{"formula": "B2NP", "sg": "P-4m2", "case": "(110) biaxial strain, ε = +3%", "xc": "r2SCAN meta-GGA", "remark": "without LO-TO splitting", "highest optical phonon frequency at Γ [cm⁻¹]": 944}
{"formula": "InAgCd2S4", "sg": "Cm", "xc": "DFT (PBEsol)", "heat of formation [eV atom⁻¹]": -0.50}
{"formula": "AuAgI2", "sg": "P63/mmc", "case": "cell parameters taken from KAuI2", "xc": "r2SCAN meta-GGA", "remark": "without LO-TO splitting", "highest optical phonon frequency at Γ [cm⁻¹]": 180}
{"formula": "MnZnP", "sg": "P4/nmm", "xc": "r2SCAN+rVV10", "theoretical band gap E_g [eV]": 0.00}
{"formula": "SnAlLa2", "sg": "Amm2", "xc": "DFT-LDA", "electronic DOS in a window of about ±0.2 eV centered on the Fermi energy [states/eV per atom]": 1.024, "⟨v_F⟩ [10⁵ m/s]": 2.370}
{"formula": "In2TlRbSe2", "sg": "P-1", "xc": "r2SCAN meta-GGA", "remark": "doubtful: the cell and its end members may not have kept one structure", "ΔH_mix relative to RbInSe (Cmcm) and TlInSe (Cmcm) [meV per atom]": -16.71}
{"formula": "ScTiRh", "sg": "P4/nmm", "case": "on the lattice of ScTiCu", "xc": "DFT (PBEsol)", "electronic DOS in a window of about ±0.2 eV centered on the Fermi energy [states/eV per atom]": 1.101, "direction-averaged ω_p [eV]": 2.810, "intraband plasma energy for polarisation parallel to the basal plane [eV]": 2.744, "mean ρ_0 × λ over crystal directions [10⁻¹⁶ Ω m²]": 12.55, "basal-plane ρλ [10⁻¹⁶ Ω m²]": 13.59}
{"formula": "AuKSe", "sg": "Cmcm", "xc": "DFT (PBEsol)", "theoretical band gap E_g [eV]": 1.74}
{"formula": "Pb3SiGe4", "sg": "Amm2", "xc": "AM05", "heat of formation [eV atom⁻¹]": 0.30}
{"formula": "NbCuO3", "sg": "C2/m", "case": "(001) biaxial strain, ε = -1%", "xc": "r2SCANh", "theoretical band gap E_g [eV]": 2.06, "measured": "unstrained NbCuO3 (C2/m): band gap 1.89 eV (powder, diffuse reflectance)"}
{"formula": "Pd3Fe2Mn", "sg": "P4/mmm", "xc": "PET-OMat-S (machine-learned potential)", "remark": "not the ground state", "elastic stiffness constant C44 [GPa]": 87.38, "Hill-averaged Poisson ratio": 0.281, "longitudinal sound velocity v_l (polycrystalline) [km/s]": 4.669, "transverse sound velocity v_t of the polycrystalline aggregate [km/s]": 2.576, "Debye temperature from elastic constants [K]": 352.9}
{"formula": "ordered W0.75Mo1.25Ta", "sg": "Imm2", "xc": "r2SCAN+SOC", "heat of formation [eV atom⁻¹]": -0.12}
{"formula": "RbNbO3 (rubidium niobate)", "sg": "R3m", "case": "cell parameters taken from KNbO3", "xc": "DFT (PBEsol)", "static k value": 44.1, "measured": "unstrained RbNbO3 (Amm2): static permittivity 76 (powder, 200 K, dielectric measurement)"}
{"formula": "Zn2SbBr", "sg": "I-42d", "xc": "optPBE-vdW", "average electron effective mass [m₀]": 0.09}
{"formula": "SnAgF3", "sg": "P1", "xc": "vdW-DF-cx", "theoretical minimum direct band gap [eV]": 2.185}
{"formula": "ordered CuGaS0.5Te1.5", "sg": "C2", "case": "(001) biaxial strain, ε = -1%", "xc": "r2SCAN meta-GGA", "energy relative to the unstrained structure [meV per atom]": 1.570, "mean in-plane stress σ_∥ (positive = tensile) [GPa]": -1.023}
{"formula": "Zr2CoSi2", "sg": "C2/m", "case": "-3% uniaxial strain along [100], other dimensions held", "xc": "DFT (PBEsol)", "lowest zone-center optical phonon frequency (negative if imaginary) [cm⁻¹]": 107.1}
{"formula": "Sc2InAl3As6", "sg": "Pm", "xc": "r2SCAN+SOC", "remark": "doubtful: it includes the strain energy of another functional's geometry", "heat of formation [eV atom⁻¹]": -0.64}
{"formula": "CdI2-type silicon(IV) sulfide", "case": "-0.5% uniaxial strain parallel to [11-20]", "xc": "HSE06+D3", "theoretical minimum direct band gap [eV]": 2.923, "energy relative to the unstrained structure [meV per atom]": 0.305, "stress along the uniaxial loading direction (positive for tension) [GPa]": -1.051}
{"formula": "CoNiS2", "sg": "R-3m", "xc": "HSE06 hybrid DFT", "heat of formation [eV atom⁻¹]": -0.43}
{"formula": "ZnAg2SiS4", "sg": "I-4", "xc": "DFT (PBEsol)", "direction-averaged hole mass m_h (harmonic mean) [m₀]": 0.916, "Hill-averaged shear modulus G_H [GPa]": 21.09, "E_Hill [GPa]": 57.76, "elastic stiffness constant C11 [GPa]": 96.23, "elastic stiffness constant C12 [GPa]": 66.34, "elastic stiffness constant C13 [GPa]": 63.62}
{"formula": "Al3Ag2LiTe6", "sg": "P31m", "xc": "DFT (PBEsol)", "heat of formation [eV atom⁻¹]": -0.33}
{"formula": "TaLuGe4", "sg": "Amm2", "xc": "r2SCAN meta-GGA", "remark": "without LO-TO splitting", "highest optical phonon frequency at Γ [cm⁻¹]": 237}
{"formula": "CuSiAsS", "sg": "R3m", "xc": "MN12-SX", "theoretical band gap E_g [eV]": 1.11}